## Mn4N5Sc (P3m1)
DFT (r2SCAN) results
total magnetic moment per atom: 0.00 μB per atom

## InMnO4P (Pna2_1)
r²SCAN+U results
total magnetic moment per atom: 0.00 μB per atom

## Hf2Sn2C (P63/mmc)
DFT (r2SCAN) results
ΔEf: -0.61 eV per atom

## AlGaS2Se2Yb (P4)
DFT (r2SCAN) results
ΔEf: -1.30 eV per atom

## Co2ReSbSc12Si2 (Immm)
DFT (r2SCAN) results
mean atomic volume: 20.4 Å3/atom

## InIrYb (Pnma)
DFT (r2SCAN) results
total magnetic moment per atom: 0.00 μB per atom

## Pt3Te7 (P-3)
r²SCAN+rVV10 results
mean atomic volume: 25.5 Å3/atom

## V2O5 (P4mm)
hybrid DFT (HSE06) results
calculated band gap Eg: 2.48 eV
lab value: V2O5 (phase not stated): optical gap 2.2 eV (undoped)

## GaLiSe2 (Pna2_1)
DFT (r2SCAN) results
G: 19 GPa
Young's modulus of elasticity: 50 GPa

## ordered Hg0.25Zn0.75S(100) slab (Pmn2_1)
DFT (r2SCAN) results
γ_surf: 0.41 J m-2

## K2O10UW2 (Pnma)
DFT (r2SCAN) results
mean atomic volume: 15.6 Å3/atom
lab value: volume 15.20 Å³/atom (diffraction)

## O5Sb2 (C2/c)
hybrid DFT (HSE06) results
mean atomic volume: 11.5 Å3/atom
lab value: volume 11.37 Å³/atom (diffraction)

## Cd10Ga3O16 (R-3m), neutral oxygen-site vacancy (VO)
DFT (r2SCAN) results
vacancy-induced change in total magnetic moment: -2.08 μ_B

## Ba6CuPd(10-10) slab (P-31c), a different cut
DFT (r2SCAN) results
electron work function: 2.31 eV

## orthorhombic O5TiY2, oxygen-site vacancy (VO)
r²SCAN, against HSE06's band edges results
EC − ED of the O vacancy: 1.31 eV
ionization energy of the deepest defect level, measured from the nearer band edge: 1.51 eV

## olivine-type ErGeNaO4
hybrid DFT (HSE06) results
ΔEf: -2.58 eV per atom